First-principles data

GGA-PBEsol gives Sc$_3$AgAl$_2$ (#123) a G$_{VRH}$ of 36.99 GPa, a Young's modulus (Voigt–Reuss–Hill average) of 96.71 GPa, a C11 of 116.4 GPa, a C12 of 52.90 GPa, a C13 of 80.00 GPa and a C33 of 95.08 GPa.
r²SCAN+D3(BJ) predicts that SnO$_2$ (#182) has a V/N of 23.7 Å³ per atom. Experiment gives SnO2 (P42/mnm) a volume of 11.91 Å³/atom (diffraction).
HISS predicts that SrZn$_2$SnGe (#107) has a DOS within ~0.2 eV of E$_F$ of 0.161 states/eV per atom.
HSE gives α-Ta (+2.4% uniaxial strain along [111]) a calculated energy gap of 0.00 eV. In the lab, unstrained Ta (Im-3m) shows a band gap of 0 eV (a metal, no gap).
r²SCAN gives Al$_4$NP$_3$ (#38) (at 4 GPa) a V/N of 16.9 Å³ per atom.
MACE-MPA-0 (machine-learned potential) predicts that MgLaPd$_2$Ga (#119) (remark: without LO-TO splitting) has an ω$_{max}$(Γ) of 232 cm-1.
r²SCAN gives Be2Zn3CdSeS3Te2 (P1) a total (electronic + ionic) dielectric constant of 9.9.
GGA-PBEsol gives SiGe$_7$ (#115) (at 4 GPa) (remark: without LO-TO splitting) an ω$_{max}$(Γ) of 412 cm-1.
HSEsol predicts that Cd$_6$HgSe$_3$Te$_4$ (#160) has an electron band mass of 0.08 mₑ.
GGA-PBEsol gives Ca$_4$AsSbO (#107) (+0.8% biaxial strain in the (100) plane) (remark: without LO-TO splitting) an ω$_{max}$(Γ) of 387 cm-1.
MACE-MPA-0 (machine-learned potential) predicts that GeO2 (I-4) has a V/N of 17.9 Å³ per atom. In the lab, GeO2 (P42/mnm) shows a volume of 9.26 Å³/atom (diffraction).
B3LYP predicts that BeCd$_3$Te$_3$S (#8) (on the lattice of BeZn3Te3S) has a calculated energy gap of 2.55 eV.